Mg$_{5}$ZnO$_{6}$ in P31m, 10 GPa; DFT-PBEsol; lattice constant a: 5.910 Å; lattice constant c: 4.132 Å; density: 3.759 g/cm³; mean distance to the nearest neighbour: 1.966 Å; shortest distance from Zn to its first shell of neighbours: 1.989 Å; longest distance from Zn to its first shell of neighbours: 2.066 Å
TiV$_{2}$NbO$_{8}$ in Immm; DFT-PBEsol; lattice constant a: 5.864 Å; lattice constant b: 6.514 Å; lattice constant c: 6.540 Å; density: 4.928 g/cm³; mean distance to the nearest neighbour: 1.945 Å; shortest distance from Ti to its first shell of neighbours: 1.955 Å
AlSb in Pmmn; DFT-PBE; lattice constant a: 4.051 Å; lattice constant b: 5.685 Å; lattice constant c: 4.136 Å; density: 5.187 g/cm³; mean distance to the nearest neighbour: 2.873 Å [expt.: AlSb (cubic, F-43m): density = 4.26 g/cm³ (298 K)]
SeO$_{2}$ in Pmc2$_{1}$; PBE+D3(BJ); lattice constant a: 5.154 Å; lattice constant b: 4.551 Å; lattice constant c: 7.542 Å; density: 4.166 g/cm³; mean distance to the nearest neighbour: 1.705 Å; shortest distance from Se to its first shell of neighbours: 1.640 Å [expt.: SeO2 (downeyite, P42/mbc): density = 4.161 g/cm³ (X-ray)]
ordered In$_{0.2}$Ga$_{0.8}$P in Imm2, under uniaxial strain of +4.5% in the [100] direction; DFT-PBE; lattice constant a: 4.129 Å; lattice constant b: 19.78 Å; lattice constant c: 5.486 Å; density: 4.067 g/cm³; mean distance to the nearest neighbour: 2.403 Å; shortest distance from P to its first shell of neighbours: 2.382 Å
ZnAg2GeS4 in I-4, #82, (001) biaxial strain, ε = -1.5%; DFT (LDA); lattice constant a: 5.477 Å; lattice constant c: 10.65 Å; density: 5.007 g/cm³; mean distance to the nearest neighbour: 2.293 Å; shortest distance from Ag to its first shell of neighbours: 2.443 Å; longest distance from Ag to its first shell of neighbours: 2.458 Å [expt.: unstrained ZnAg2GeS4 (tetragonal): density = 4.6799 g/cm³ (calculated from X-ray cell)]
BaNb2V2O11 in R-3m; DFT-PBE; lattice constant a: 5.600 Å; lattice constant c: 28.61 Å; density: 3.854 g/cm³; mean distance to the nearest neighbour: 1.846 Å
WGeSi in I4mm, -2% isotropic strain within the (001) plane; DFT-PBE; lattice constant a: 3.221 Å; lattice constant c: 8.163 Å; density: 11.16 g/cm³; mean distance to the nearest neighbour: 2.633 Å; shortest distance from Ge to its first shell of neighbours: 2.668 Å; longest distance from Ge to its first shell of neighbours: 2.691 Å
AuInSn$_{2}$ in P$\bar{3}$m1; DFT (LDA); lattice constant a: 4.431 Å; lattice constant c: 5.863 Å; density: 9.148 g/cm³; mean distance to the nearest neighbour: 2.842 Å
Sn$_{2}$GeSiO$_{8}$ in R3m; DFT-r2SCAN; lattice constant a: 5.826 Å; lattice constant c: 28.63 Å; density: 2.759 g/cm³; mean distance to the nearest neighbour: 1.704 Å
ordered InP$_{0.5}$As$_{0.5}$ in P$\bar{4}$m2; DFT-PBEsol; lattice constant a: 4.234 Å; lattice constant c: 5.973 Å; density: 5.203 g/cm³; mean distance to the nearest neighbour: 2.577 Å
BiSbSeTe$_{2}$ in Cm, +1% isotropic strain within the (001) plane; PBE+D3(BJ); lattice constant a: 20.12 Å; lattice constant b: 4.291 Å; lattice constant c: 7.288 Å; density: 7.096 g/cm³; mean distance to the nearest neighbour: 2.935 Å; shortest distance from Se to its first shell of neighbours: 2.786 Å
BiInSb$_{2}$Te$_{6}$ in R3m, 1 GPa; PBE+D3(BJ); lattice constant a: 4.277 Å; lattice constant c: 58.57 Å; density: 7.157 g/cm³; mean distance to the nearest neighbour: 3.010 Å; shortest distance from Bi to its first shell of neighbours: 3.043 Å; longest distance from Bi to its first shell of neighbours: 3.231 Å
Ge3Si2C7 in Cm, +1.2% biaxial strain in the (100) plane; DFT-PBE; lattice constant a: 18.45 Å; lattice constant b: 2.899 Å; lattice constant c: 5.135 Å; density: 4.339 g/cm³; mean distance to the nearest neighbour: 1.733 Å; shortest distance from Ge to its first shell of neighbours: 1.915 Å
C14 ZrFe$_{2}$ in P6$_{3}$/mmc, 4.5 GPa; DFT-PBE; lattice constant a: 4.930 Å; lattice constant c: 8.022 Å; density: 7.984 g/cm³; mean distance to the nearest neighbour: 2.593 Å; mean distance from the Fe site to its first shell of neighbours: 2.645 Å [expt.: ZrFe2 (Fd-3m) at ambient pressure: density = 7.7 g/cm³]
Si2GeC in P63mc, +4.5% biaxial strain in the (0001) plane; DFT-PBE; lattice constant a: 3.634 Å; lattice constant c: 11.75 Å; density: 3.481 g/cm³; mean distance to the nearest neighbour: 2.089 Å; shortest distance from Ge to its first shell of neighbours: 2.328 Å; longest distance from Ge to its first shell of neighbours: 2.401 Å
Al$_{2}$NP in P$\bar{6}$m2; PBE+D3(BJ); lattice constant a: 3.659 Å; lattice constant c: 5.516 Å; density: 2.568 g/cm³; mean distance to the nearest neighbour: 2.113 Å; shortest distance from P to its first shell of neighbours: 2.113 Å; longest distance from P to its first shell of neighbours: 2.113 Å
Mn$_{2}$AuZn in P4/mmm, under uniaxial strain of +2.25% in the [110] direction; DFT-PBE (remark: not the ground state); lattice constant a: 3.224 Å; lattice constant c: 5.958 Å; density: 9.981 g/cm³; mean distance to the nearest neighbour: 2.694 Å; shortest distance from Au to its first shell of neighbours: 2.751 Å; longest distance from Au to its first shell of neighbours: 3.224 Å
La2TiO5 in Pnma; DFT-r2SCAN; lattice constant a: 11.03 Å; lattice constant b: 3.925 Å; lattice constant c: 11.44 Å; density: 5.443 g/cm³; mean distance to the nearest neighbour: 2.074 Å; shortest distance from Ti to its first shell of neighbours: 1.785 Å [expt.: a = 11.007, b = 3.944, c = 11.4 Å (293 K, diffraction, on the paper's own axes), density = 5500 kg/m³]
ScGaS$_{3}$ in P3m1, 1 GPa; PBE+D3(BJ); lattice constant a: 3.671 Å; lattice constant c: 8.772 Å; density: 3.420 g/cm³; mean distance to the nearest neighbour: 2.345 Å; longest distance from S to its first shell of neighbours: 2.478 Å; change in volume: -2.194 %
CaCu5-type LaCo$_{5}$, under uniaxial strain of -1% in the [1$\bar{1}$00] direction; DFT-PBEsol; lattice constant a: 4.914 Å; lattice constant c: 3.946 Å; density: 8.659 g/cm³; mean distance to the nearest neighbour: 2.496 Å; shortest distance from Co to its first shell of neighbours: 2.416 Å; longest distance from Co to its first shell of neighbours: 2.485 Å [expt.: unstrained LaCo5 (CaCu5 type, P6/mmm): density = 8 g/cm³; unstrained LaCo5 (P6/mmm): a = 5.105, c = 3.966 Å]
Mg$_{2}$ScPO$_{2}$ in I4/mmm; DFT-r2SCAN; lattice constant a: 3.839 Å; lattice constant c: 11.03 Å; density: 3.197 g/cm³; mean distance to the nearest neighbour: 2.153 Å; shortest distance from O to its first shell of neighbours: 2.011 Å; longest distance from O to its first shell of neighbours: 2.159 Å
BaAg$_{2}$Ga in R$\bar{3}$m; DFT-PBEsol; lattice constant a: 4.567 Å; lattice constant c: 17.06 Å; density: 6.833 g/cm³; mean distance to the nearest neighbour: 2.846 Å; shortest distance from Ag to its first shell of neighbours: 2.682 Å; longest distance from Ag to its first shell of neighbours: 2.814 Å
ordered Hf$_{0.25}$Zr$_{0.75}$O$_{2}$ in P$\bar{4}$m2, under uniaxial strain of +0.8% in the [110] direction; DFT-r2SCAN; lattice constant a: 3.603 Å; lattice constant c: 10.41 Å; density: 7.125 g/cm³; mean distance to the nearest neighbour: 2.073 Å; shortest distance from Zr to its first shell of neighbours: 2.076 Å; longest distance from Zr to its first shell of neighbours: 2.077 Å
CdZnSSe in P3m1, -0.75% isotropic strain within the (0001) plane; DFT-r2SCAN; lattice constant a: 4.029 Å; lattice constant c: 13.54 Å; density: 5.038 g/cm³; mean distance to the nearest neighbour: 2.448 Å; shortest distance from Zn to its first shell of neighbours: 2.323 Å; longest distance from Zn to its first shell of neighbours: 2.465 Å
Nb2VSi6 in C222; DFT-PBEsol; lattice constant a: 4.676 Å; lattice constant b: 8.187 Å; lattice constant c: 6.487 Å; density: 5.420 g/cm³; mean distance to the nearest neighbour: 2.519 Å
Pb$_{2}$HfZrO$_{6}$ in P4/mmm, 4 GPa; DFT-PBEsol; lattice constant a: 4.095 Å; lattice constant c: 8.192 Å; density: 9.430 g/cm³; mean distance to the nearest neighbour: 2.212 Å; shortest distance from Zr to its first shell of neighbours: 2.047 Å; longest distance from Zr to its first shell of neighbours: 2.061 Å
inverse spinel CdIn$_{2}$O$_{4}$ in Imma, +1.5% isotropic strain within the (001) plane; DFT-PBEsol; lattice constant a: 6.472 Å; lattice constant b: 6.675 Å; lattice constant c: 9.043 Å; density: 6.904 g/cm³; mean distance to the nearest neighbour: 2.127 Å; shortest distance from Cd to its first shell of neighbours: 2.288 Å [expt.: unstrained CdIn2O4 (spinel, Fd-3m): density = 6.92 g/cm³ (powder)]
Mn$_{3}$TeO$_{6}$ in R$\bar{3}$; DFT-r2SCAN (remark: not the ground state); lattice constant a: 8.864 Å; lattice constant c: 10.67 Å; density: 5.332 g/cm³; mean distance to the nearest neighbour: 1.983 Å; shortest distance from Mn to its first shell of neighbours: 2.099 Å; longest distance from Mn to its first shell of neighbours: 2.380 Å [expt.: a = 8.852, c = 10.65 Å (5 K, neutron powder diffraction), density = 5.31 g/cm³ (Mg3TeO6 type, X-ray density)]
AgCu$_{5}$Sn$_{2}$ in Pm, under uniaxial strain of +2.4% in the [001] direction; DFT (LDA); lattice constant a: 4.757 Å; lattice constant b: 4.262 Å; lattice constant c: 5.611 Å; density: 9.680 g/cm³; mean distance to the nearest neighbour: 2.603 Å; shortest distance from Sn to its first shell of neighbours: 2.682 Å
Ga4Sn3Pb in I-42m; DFT-PBEsol; lattice constant a: 7.762 Å; lattice constant c: 6.162 Å; density: 7.535 g/cm³; mean distance to the nearest neighbour: 2.828 Å
Ti$_{4}$CN$_{3}$ in R$\bar{3}$m, -3% isotropic strain within the (0001) plane; DFT-PBEsol; lattice constant a: 2.898 Å; lattice constant c: 29.89 Å; density: 5.623 g/cm³; mean distance to the nearest neighbour: 2.079 Å; shortest distance from N to its first shell of neighbours: 2.074 Å; longest distance from N to its first shell of neighbours: 2.106 Å